Formula & Space group & System & Method & Remark & Result & experimental value \\
\hline
In4GaBi5 & I-4m2 & - & PET-OMAD-S (machine-learned potential) & - & elastic constant C44 20.04 GPa; Poisson's ratio (Hill average) 0.326; longitudinal speed of sound in a polycrystal 2.783 km/s; transverse speed of sound in a polycrystal 1.413 km/s; elastic Debye temperature 141.9 K & - \\
CaZn₂S₂Se & Imm2 & - & DFT-PBEsol & - & static permittivity 9 & - \\
lead antimonide (Pb₃Sb) & Pm & - & DFT-PBEsol & - & density 10.47 g/cm³; mean distance to the nearest neighbour 3.270 Å; lattice constant a 3.299 Å; lattice constant b 5.722 Å; lattice constant c 6.246 Å; β of the conventional cell 90.61 ° & - \\
hafnium zirconium nitride (HfZr₂N₃) & P2/m & - & DFT-PBE & - & elastic Debye temperature 577.7 K & - \\
PdFe intermetallic & P6̄m2 & in the unit cell of CoFe & DFT-PBEsol & - & resistivity times mean free path, ρλ (mean over directions) 4.176 10⁻¹⁶ Ω m²; resistivity times mean free path, ρλ (in the basal plane) 4.059 10⁻¹⁶ Ω m²; resistivity times mean free path, ρλ (along c) 4.433 10⁻¹⁶ Ω m² & - \\
In₂TeSe & - & two-dimensional (2D) nanosheet & DFT-PBEsol & - & electron affinity 3.8 eV & - \\
Cu₂ZnSnS₄ (CZTS) & I4̄2m & +2.4% (100) biaxial strain & LDA+U & - & volume 19 Å³ per atom & unstrained Cu2ZnSnS4 (I-4): volume = 20.02 Å³/atom (293 K, diffraction) \\
cobalt ruthenium silicide (CoRuSi₂) & P4mm & at a pressure of 12 GPa & PET-MAD-S 1.6 (machine-learned potential) & - & volume 11 Å³ per atom & - \\
Co₃Pd₅Ni₂ intermetallic & P3m1 & - & DFT-PBE & - & density of states within about 0.2 eV of the Fermi level 1.355 states/eV per atom; spin polarisation near the Fermi level -67.84 %; largest spin moment on one atom 2.014 μB & - \\
ZnN₄H₈Br₂ & C2/m & +1% (001) biaxial strain & DFT (r2SCAN) & - & energy relative to the unstrained cell 0.186 meV/atom; mean in-plane stress, positive in tension 0.482 GPa & - \\
TaN (tantalum nitride) & P6₃/mmc & -1.5% (112̄0) biaxial strain & SCAN & - & density of states within about 0.2 eV of the Fermi level 0.146 states/eV per atom & - \\
rutile SnO2 & P42/mnm & - & DFT-PBE & - & mean electron mass 0.16 electron masses & electron mass = 0.3 m_e (density-of-states) \\
CoPt2Ni & P3m1 & - & WC & - & net moment 0.8 μB per atom & - \\
GaAlNP & P3m1 & -1% biaxial strain in the (0001) plane & DFT-PBEsol & - & lowest optical phonon at the zone centre (negative if imaginary) 118.8 cm⁻¹ & - \\
barium zirconium iridium silicide (BaZrIr₆Si₄) & P6/mmm & - & DFT-PBE & - & density of states within about 0.4 eV of the Fermi level 0.378 states/eV per atom & - \\
La2FeAl3 & R-3m & - & PET-OMat-S (machine-learned potential) & - & energy of formation -0.3 eV per atom & - \\
elpasolite Cs2LiLaCl6 & Fm-3m & - & DFT-PBE & - & lowest optical phonon at the zone centre (negative if imaginary) 16.28 cm⁻¹; mean electronic relative permittivity 2.836 & - \\
antifluorite magnesium germanide & Fm3̄m & - & SevenNet-0 (machine-learned potential) & - & bulk modulus 48 GPa & bulk modulus = 54.6 GPa (Voigt average from measured stiffnesses) \\
manganese aluminum arsenide (Mn₂AlAs₃) & P6̄m2 & at a pressure of 9 GPa & DFT (r2SCAN) & - & density of states within about 0.2 eV of the Fermi level 0.522 states/eV per atom & - \\
indium aluminum selenide (InAlSe₃) & P6₃/mmc & - & DFT-PBE & - & volume 25 Å³ per atom & - \\
tungsten molybdenum nitride (WMo₃N₂) & Imm2 & - & DFT-PBE & - & density of states within about 0.2 eV of the Fermi level 0.555 states/eV per atom & - \\
yttrium scandium indium nitride (Y₂Sc₂InN₅) & Cm & - & revPBE & - & hole mass (harmonic mean over directions) 0.459 m_e & - \\
Zn5S3Se2 & R3m & - & MACE-MPA-0 (machine-learned potential) & - & volume 22 Å³ per atom & - \\
lanthanum tungsten molybdenum nitride (La₂WMoN₆) & Pmm2 & - & r2SCAN+rVV10 & - & volume 13 Å³ per atom & - \\
fcc rhodium & - & - & DFT-PBEsol & - & bulk modulus 298 GPa & bulk modulus = 270.4 GPa (298 K, isothermal) \\
Mo₂Co intermetallic & Fm3̄m & - & MACE-MPA-0 (machine-learned potential) & not the ground state & volume 15 Å³ per atom & - \\
indium gallium aluminum phosphide (InGaAl₂P₄) & Pm & - & DFT-PBEsol & - & volume 21 Å³ per atom & - \\
indium tungsten oxide (In₆WO₁₂) & R3̄ & uniaxial [11̄00] strain of +0.5% & HSE06@PBE & - & calculated smallest direct gap 3.644 eV & - \\
KLaHfZrO₆ & F4̄3m & - & DFT (r2SCAN) & doubtful: it includes the strain energy of another functional's geometry & energy of formation -3.5 eV per atom & - \\
titanium aluminum boride (Ti₃AlB₂) & P6₃/mmc & - & PET-MAD-S 1.6 (machine-learned potential) & - & shear modulus (Hill average) 69.51 GPa; Young's modulus (Hill average) 173.9 GPa; elastic constant C11 197.0 GPa; elastic constant C12 77.07 GPa; elastic constant C13 80.26 GPa; elastic constant C33 180.1 GPa & - \\
Ba₅In₄S₇Te₄ & Imm2 & +1% (001) biaxial strain & DFT-PBEsol & - & volume 31 Å³ per atom & unstrained Ba5In4S7Te4 (Imm2): volume = 31.43 Å³/atom (293 K, diffraction) \\
Al4HfZrC5 & R3m & - & r2SCAN+rVV10 & - & density of states within about 0.4 eV of the Fermi level 0.146 states/eV per atom & - \\